In experiments on HgI (I4/mmm), the highest zone-centre phonon is 194 cm⁻¹ (Raman and infrared spectroscopy). Within rVV10, HgI (dimercury diiodide) in I4/mmm (remark: without LO-TO splitting) is found to have a maximum zone-center phonon frequency (no LO-TO splitting) of 192 cm^-1. InAl2NAs2 in Cm was studied in r²SCAN, where its calculated energy band gap equals 0.00 eV. Ca4Au4As3P in Cm was studied in PBEsol, where its formation enthalpy equals -0.89 eV per atom. Within MS-PBEl, Fe2Ni3Pd in P4/mmm is found to have a calculated energy band gap of 0.00 eV. Pb3Sn3S2Se4 in P-3m1 (+2.25% uniaxial deformation along [1-100], cell otherwise fixed) was studied in r²SCAN, where its average nearest-neighbor distance equals 3.007 Å, its distance from lead to the closest atom in its first coordination shell equals 2.993 Å and its maximum distance from Pb to its first-shell neighbors equals 3.108 Å. HfCl2I2 in P2/c was studied in PET-OMat-S+D3(BJ) (machine-learned potential), where its largest normal-mode wavenumber at the simulation cell's Brillouin-zone center equals 289.9 cm^-1. Within vdW-DF-cx, HfWS2Se2 in C2/m (constrained to the HfTiS2Se2 lattice) is found to have a D(E) averaged from about 0.2 eV below to about 0.2 eV above EF of 0.665 states/eV per atom. Within TPSS, ZrPtRuZn in F-43m is found to have a calculated energy band gap of 0.00 eV. Ni3Au3Ag2 in Fmm2 was studied in PBEsol, where its average bond length from Ni to its 12 closest atoms equals 2.731 Å. Within HISS, Hg2Ag3 in C2/m is found to have a mean atomic volume of 19.2 Å^3/atom. Within r2SCAN+rVV10, SnGe3Si6 in Imm2 (under biaxial strain of -3% in the (100) plane) is found to have a strain-induced change in total energy of 23.36 meV per atom and an average in-plane normal stress (+ tensile, − compressive) of -5.567 GPa. B3N2P in I-4m2 was studied in PBEsol, where its mean atomic volume equals 7.6 Å^3/atom. Within PET-MAD-S 1.6 (machine-learned potential), AgCl3 in R-3m is found to have a lowest zone-centre optic mode frequency (negative when imaginary) of -109.0 cm^-1. Pt5IrSi3 in Amm2 was studied in MS-B86bl, where its D(E) averaged from about 0.2 eV below to about 0.2 eV above EF equals 0.440 states/eV per atom. Experiment gives ZrPtGe (Pnma) at ambient pressure a volume of 16.91 Å³/atom (295 K, diffraction). Within MACE-MPA-0 (machine-learned potential), ZrPtGe in F-43m (3 GPa) is found to have a mean atomic volume of 19.5 Å^3/atom. KCoTe2 in R3m was studied in r²SCAN, where its lowest zone-centre optic mode frequency (negative when imaginary) equals 89.44 cm^-1. Within r2SCAN+SOC, MgPrZn in P-62m is found to have a D(E) averaged from about 0.2 eV below to about 0.2 eV above EF of 1.134 states/eV per atom, a largest single-site spin moment (m_max) of 2.131 Bohr magnetons and a highest atom-resolved orbital moment mL in absolute value of 0.449 Bohr magnetons. Within r2SCAN+rVV10, Mn2RhIn in F-43m (remark: not the ground state) is found to have a magnetization M of 2.04 Bohr magnetons per atom. Within HSE06, Mo2IrNiCu2Al2 in P-4m2 (remark: doubtful: it includes the strain energy of another functional's geometry) is found to have a formation enthalpy of -0.07 eV per atom. Within mTASK, LuCuSnS3 in P21/m is found to have an electron band mass of 0.45 mₑ. Within r²SCAN, PbSiGe2 in C2/m (remark: without LO-TO splitting) is found to have a maximum zone-center phonon frequency (no LO-TO splitting) of 375 cm^-1. Within PBEsol, CdSnBiSb in Cm is found to have a D(E) averaged from about 0.4 eV below to about 0.4 eV above EF of 0.300 states/eV per atom and a largest normal-mode wavenumber at the simulation cell's Brillouin-zone center of 163.6 cm^-1. BaSrTe2 in P4/mmm was studied in WC, where its calculated min. direct gap equals 1.436 eV. KLaSn2O6 in Imm2 was studied in PBEsol (remark: without LO-TO splitting), where its maximum zone-center phonon frequency (no LO-TO splitting) equals 725 cm^-1. P2Te5 in Fdd2 was studied in PET-OMat-S (machine-learned potential) (remark: without LO-TO splitting), where its maximum zone-center phonon frequency (no LO-TO splitting) equals 310 cm^-1. ZnCdGa4O8 in C2/m was studied in HSE06, where its calculated energy band gap equals 2.73 eV. V3N in P6322 was studied in HSE06, where its lowest zone-centre optic mode frequency (negative when imaginary) equals -123.6 cm^-1. MoCo2 in Cmcm was studied in HSE06, where its D(E) averaged from about 0.2 eV below to about 0.2 eV above EF equals 0.592 states/eV per atom. Within PET-OMat-S (machine-learned potential), Nb2Co3Rh3 in Fmmm is found to have a bulk elastic modulus of 217 GPa. eta-Ti3N2 was studied in HSE06 (remark: without LO-TO splitting), where its maximum zone-center phonon frequency (no LO-TO splitting) equals 567 cm^-1. B2S2O9 in C2 was studied in rVV10, where its mean atomic volume equals 10.8 Å^3/atom. When Cu3N (cubic anti-ReO3, Pm-3m) is measured, the highest zone-centre phonon is 629.1 cm⁻¹ (film, FTIR reflectivity and transmissivity). Within HSE06, Cu3N (tricopper nitride) in Pm-3m (uniaxial strain ε = +3% along [111]) (remark: without LO-TO splitting) is found to have a maximum zone-center phonon frequency (no LO-TO splitting) of 665 cm^-1.